Calculated properties

| formula | space group | system | functional | remark | result | expt. |
|---|---|---|---|---|---|---|
| oP10-CrB4 | - | unit cell chosen so that c < a < b | r2SCAN | - | unit-cell parameter a 4.704 Å; unit-cell edge length b 5.444 Å; c-axis length 2.847 Å | a = 4.747, b = 5.48, c = 2.868 Å (single crystal, single-crystal X-ray diffraction, on the paper's own axes) |
| Ga-doped rocksalt Al0.83Sc0.17N with 33.3% of the cation sites substituted | - | unstressed, disorder represented by a single Al24Ga16Sc8N48 quasirandom cell | PBEsol | - | a lattice parameter 4.188 Å | - |
| Lu-doped layered hexagonal AlN (8.33% of cation sites, layers held flat) | - | epitaxially strained to the (0001) plane of the wurtzite phase at -3% biaxial strain, single Al44Lu4N48 SQS | r2SCAN+rVV10 | not checked against measurements | a lattice parameter 3.062 Å; unit-cell parameter c 4.701 Å | - |
| TiO2 rutile with mixed substitutional and interstitial Sc doping (3 Ti-site Sc and 1 Sc_i per 12 f.u.) | - | most stable configuration found, cell and ions fully relaxed, P1 symmetry, ideal rutile axes (a ≤ b) | LDA | not checked against measurements; the rutile cell can't hold a distortion that may lower it | unit cell parameter a 4.646 Å; cell parameter along the b axis 4.753 Å; c-axis length 2.977 Å; cell volume divided by the number of formula units 32.87 Å³; maximum angular distortion of the unit cell from 90° 1.1 degrees | - |
| wurtzite AlN with 8.33% Sc on the cation sublattice | - | (0001) growth plane, -2% biaxial strain, disorder represented by a single quasi-random Al44Sc4N48 supercell | PBEsol | not checked against measurements | a lattice parameter 3.087 Å; unit-cell parameter c 5.065 Å | - |
| YMoC2 | Pnma | short axis b, intermediate axis a, long axis c | r2SCAN | - | unit-cell parameter a 5.702 Å; unit-cell edge length b 3.396 Å; c-axis length 10.756 Å | - |
| VN | P-6m2 | - | r2SCAN | - | unit-cell parameter a 2.728 Å; c-axis length 2.633 Å | - |
| polar orthorhombic (Pca21) Hf0.5Zr0.5O2 with Be on 3.12% of the cation sites and compensating vacancies on 1.56% of the O sites | - | (111) growth plane, 0% biaxial strain, disorder represented by a single quasi-random Zr16Hf15BeO63 supercell | PBEsol | not checked against measurements | a lattice parameter 5.238 Å; unit-cell edge b 5.040 Å; unit-cell parameter c 5.069 Å | - |
| layered hexagonal (held flat) GaN with La on 8.33% of the cation sites | - | clamped to the wurtzite phase's (0001) plane at +2% biaxial strain, one quasi-random Ga44La4N48 cell | PBEsol | not checked against measurements | a lattice parameter 3.318 Å; unit-cell parameter c 5.004 Å | - |
| B3-type AlN with Dy at 33.3% cation-site occupancy | - | unstressed, disorder represented by a single Al32Dy16N48 quasirandom cell | LDA | not checked against measurements | a lattice parameter 4.614 Å | - |
| BaSnO3 (perovskite) | - | (110) film at -2% biaxial strain, space group Imma, pseudocubic axes a ≤ b | PBEsol | not checked against measurements; functionals give different space groups | unit cell parameter a 4.113 Å; cell parameter along the b axis 4.113 Å; c-axis length 4.040 Å; cell volume divided by the number of formula units 68.31 Å³; mean interoctahedral B–X–B bond angle 171.3 degrees; maximum angular distortion of the unit cell from 90° 2.0 degrees | - |
| rocksalt SrO/BaO (110) superlattice | - | 3 and 1 cation planes in turn, stress-free, space group Pmmm, pseudocubic axes a ≤ b | LDA | not checked against measurements | unit cell parameter a 5.167 Å; cell parameter along the b axis 5.167 Å; c-axis length 5.174 Å; cell volume divided by the number of formula units 34.54 Å³; maximum angular distortion of the unit cell from 90° 0.4 degrees | - |